First-principles data

Bi2FeAlO6 (space group Fm-3m) | PW91 (remark: doubtful) | density of states within about 0.2 eV of the Fermi level: 0.407 states/eV per atom | largest spin moment on one atom: 0.868 μB
InNiSn2 (space group P-6m2, no. 187) | DFT-LDA | calculated band gap: 0.00 eV
La2MnO5Sr (space group I4/mcm, no. 140) | PBE+U | energy of formation: -3.19 eV/atom
Ba3MnMo2O9 (space group P63/mmc, no. 194) | PBE+U | energy of formation: -2.62 eV/atom
BBa2Cl17Zr6 (space group I4/m, no. 87), (110) biaxial strain, ε = +1.2% | DFT (PBEsol) (remark: doubtful) | hole mass (harmonic mean over directions): 2.166 m_e
zinc-blende AlP (space group F-43m) | DFT (PBE) | volume: 20.9 Å³/atom
SeZn (space group P4/nmm, no. 129), (001) in-plane biaxial strain of +3%, no out-of-plane cell relaxation | r²SCAN+D3(BJ) | lowest optical phonon at the zone centre (negative if imaginary): 81.89 cm⁻¹
S2ScTl (space group P63/mmc, no. 194), (10-10) in-plane biaxial strain of +2%, no out-of-plane cell relaxation | HSE06 hybrid DFT | calculated smallest direct gap: 2.793 eV
O4SnZr (space group Cmmm, no. 65) | GW (G0W0 from PBE) | calculated band gap: 3.90 eV
N3Ta2V (space group P-6, no. 174), (0001) biaxial strain, ε = -2.25% | DFT-LDA | lattice constant a: 4.943 Å | lattice constant c: 2.833 Å | density: 12.60 g/cm³ | mean distance to the nearest neighbour: 2.013 Å | shortest distance from V to its first shell of neighbours: 2.039 Å | longest distance from V to its first shell of neighbours: 2.039 Å
AlCNi3 (space group Pm-3m, no. 221) | DFT (PBEsol) | volume: 10.4 Å³/atom
RuNiGe2 (space group P4/mmm), +3.6% shear strain between [110] and [001] | DFT (PBEsol) | density of states within about 0.2 eV of the Fermi level: 0.495 states/eV per atom | mean Fermi velocity: 4.260 10⁵ m/s | energy relative to the unstrained cell: 1.909 meV/atom | shear stress: 1.457 GPa
ordered MoS0.75Te1.25 (space group Cm, no. 8), [010] axis strained by -3.6%, remaining dimensions unchanged | r²SCAN+rVV10 | hole mass (harmonic mean over directions): 1.230 m_e | energy relative to the unstrained cell: 15.95 meV/atom | uniaxial stress, positive in tension: -6.529 GPa
spinel MgGa2O4 (space group Fd-3m), +3% biaxial strain in the (001) plane | PET-MAD-S 1.6+D3(BJ) (machine-learned potential) | volume: 10.5 Å³/atom
Li2MnN2 (space group P-3m1, no. 164), [1-100] axis strained uniaxially by -1.5% | HSE06 hybrid DFT | largest spin moment on one atom: 3.117 μB
marcasite-type FeSe2 | DFT-LDA | shear modulus (Hill average): 110.3 GPa | Young's modulus (Hill average): 265.8 GPa
B2CoMnNi2 (space group Fmm2, no. 42) | DFT (PBEsol) | energy of formation: -0.32 eV/atom
In2SeS (space group P-6m2) | PBE+D3(BJ) | elastic constant C13: 12.83 GPa | elastic constant C33: 37.52 GPa | elastic constant C44: 9.15 GPa | Poisson's ratio (Hill average): 0.275
PbO, sheet | HSE06@PBE | calculated band gap: 3.53 eV
O6RuSr2Ti (space group P4/mmm, no. 123), under 6 GPa pressure | DFT (PBE) | density of states within about 0.2 eV of the Fermi level: 0.334 states/eV per atom
spinel CdY2Se4 (space group Fd-3m), +0.75% shear strain between [110] and [001] | r2SCAN meta-GGA | mean electron mass: 0.20 m_e
ordered Ta1.5Nb0.5O5 (space group Pm, no. 6) | MACE-MPA-0 (machine-learned potential) | volume: 14.3 Å³/atom
RhSi (space group P21/c, no. 14), (100) biaxial strain, ε = -1% | DFT (PBE) | volume: 13.4 Å³/atom; vs experimental value: unstrained RhSi (P21/c): volume 13.04 Å³/atom (diffraction)
MoSe4Te4W3 (space group Pm, no. 6), [100] axis strained uniaxially by -2.4% | DFT-LDA (remark: doubtful) | hole mass (harmonic mean over directions): 0.611 m_e